Calculated properties

r2SCAN+rVV10 gives CsAg₂InSb₂ (P-3m1) a volume per atom of 29.6 A^3/atom. r2SCAN+rVV10 gives CrSbTe (Pmn21) a largest site-resolved magnetic moment of 3.08 Bohr magnetons, a net magnetization of 0.47 T, an absolute value of the spin polarization at EF of 51 % and an energy of the lowest non-ferromagnetic order relative to the ferromagnetic state of 7.4 meV per magnetic atom. r2SCAN+rVV10 predicts that CsNbCl6 (F-43m) has a volume per atom of 32.3 A^3/atom. DFT (r2SCAN) predicts that Ta₂CuSnAs₄ (I-42m) has a calculated electronic band gap of 0.00 eV. DFT (r2SCAN) gives GaTiF6 (R-3) (remark: the magnetic order is undecided) a largest site-resolved magnetic moment of 0.72 Bohr magnetons, a net magnetization of 0.12 T and an energy of the lowest non-ferromagnetic order relative to the ferromagnetic state of 0.0 meV per magnetic atom. hybrid DFT (HSE06) gives IO₂ (Fdd2) a calculated electronic band gap of 3.08 eV. DFT (r2SCAN) predicts that La₂TcO₅ (C2/c) has a mass density of 6.50 g/cc, a formation energy with respect to competing phases of 64 meV atom⁻¹ and an atomisation energy per atom of 6.49 eV per atom. r2SCAN+U predicts that CsVF3 (P63/mmc) has a mass density of 4.35 g/cc and a formation energy with respect to competing phases of 33 meV atom⁻¹. hybrid DFT (HSE06) gives TaO₂Cl₂ (Cmmm) a calculated minimum vertical gap between the valence and conduction bands of 2.05 eV. r2SCAN+rVV10 predicts that BaMgS₂ (Cmcm) has a total magnetic moment per atom of 0.00 μB/atom. hybrid DFT (HSE06) predicts that SrCu₂GeS₄ (I-42m) has a calculated electronic band gap of 1.99 eV. As measured, SrCu2GeS4 (trigonal) has a band gap of 2.8 eV. r2SCAN+U predicts that K₂NiPdF₆ (P4/nbm) has a calculated electronic band gap of 1.78 eV. DFT (r2SCAN) gives KB₂F₇ (Pca2₁) a formation energy of -3.13 eV per atom. DFT (r2SCAN) gives Ba₂LaUO₆ (P2₁/c) a mass density of 7.05 g/cc, a formation energy with respect to competing phases of -72 meV atom⁻¹ and an atomisation energy per atom of 6.55 eV per atom. DFT (r2SCAN) gives AgIrF6 (P-1) a mass density of 5.94 g/cc, an atomisation energy per atom of 3.52 eV per atom and a density of states at the Fermi level of 0.232 per eV per atom. r2SCAN+U+rVV10 gives KNiBrCl₂ (P4/mmm) a formation energy of -1.36 eV per atom. DFT (PBE) gives Be₂(HPO₃)(H₂PO₂)₂·H₂O (P1) a total magnetic moment per atom of 0.00 μB/atom. DFT (PBE) predicts that Cs₅K₅Te₂Se₃ (I-4m2) has a volume per atom of 48.2 A^3/atom. hybrid DFT (HSE06) predicts that LiGaSiO₄ (I2₁2₁2₁) has a calculated electronic band gap of 5.84 eV. r2SCAN+rVV10 predicts that B2O3 (P63/m) has a B0 of 37 GPa. Experiment gives B2O3 (amorphous) a bulk modulus of 13 GPa (adiabatic). r2SCANh gives chalcopyrite NaPN₂ a calculated minimum vertical gap between the valence and conduction bands of 6.25 eV and a mass density of 3.19 g/cc. r2SCAN+rVV10 gives Mg₅SiSb₂ (I-4m2) a calculated minimum vertical gap between the valence and conduction bands of 1.20 eV. DFT (r2SCAN) predicts that Os₄Pd₂P₃(001) (I4/mmm) has a surface energy of 1.29 J/m². DFT (r2SCAN) predicts that the (11-20) surface of Mn2(CN2)N (R-3m) has an electron work function of 4.22 eV. DFT (r2SCAN) gives KFe₄S₅ (C2/m) a volume per atom of 24.1 A^3/atom. DFT (r2SCAN) predicts that Li₂CdSiO₄ (Pmn2₁) has a mass density of 4.15 g/cc, a formation energy with respect to competing phases of -26 meV atom⁻¹ and an atomisation energy per atom of 4.92 eV per atom. the learned potential PET-OMATPES, at its own relaxed structure and not DFT's predicts that Ca₃La₈Ni₆Ru₂ (R-3m) has a volume V after geometry optimisation with a machine-learned force field of 32.08 A^3/atom, a formation energy ΔEf with structures relaxed and evaluated by a machine-learned interatomic potential of -0.171 eV per atom and a MLIP energy above competing phases (MLIP-relaxed structures) of 76 meV atom⁻¹. DFT (r2SCAN) predicts that ScVH4 (P63/mmc) has a formation energy of -0.40 eV per atom. DFT (PBEsol) predicts that CaNiN (P4₂/mmc) has a mass density of 4.36 g/cc and a density of states at the Fermi level of 0.44 per eV per atom. hybrid DFT (HSE06) predicts that cubic perovskite BaCeO₃ has a calculated electronic band gap of 4.27 eV. Experiment gives BaCeO3 (Pnma) a band gap of 4.1 eV (optical absorption). r2SCAN+U gives RbCoO₂ (C2) a total magnetic moment per atom of 0.00 μB/atom. DFT (PBEsol) gives Bi₈O₉Se₃ (Imm2) a volume per atom of 18.3 A^3/atom.